First-principles data

## RuAsTe [P21]
r²SCAN results
mh* (harmonic average over directions): 0.817 mₑ

## Ti2Fe2In [P4/mbm]
MACE-MPA-0 (machine-learned potential) results
heat of formation: -0.1 eV atom⁻¹

## CO2 [Pbcn], (100) biaxial strain, ε∥ = -2.25%, ε⊥ = 0
rVV10 results
remark: without LO-TO splitting
highest-frequency Γ mode without LO–TO splitting: 2312 cm-1
measured: CO2 (alpha-CO2 (cubic), Pa-3): highest zone-centre phonon = 2344 cm⁻¹ (film, 65 K, infrared transmission spectroscopy)

## AgSbTe2 [Cmmm]
HSE results
density of states N(E) averaged over approximately EF ± 0.2 eV: 0.242 states/eV per atom
average vF: 9.248 10⁵ m/s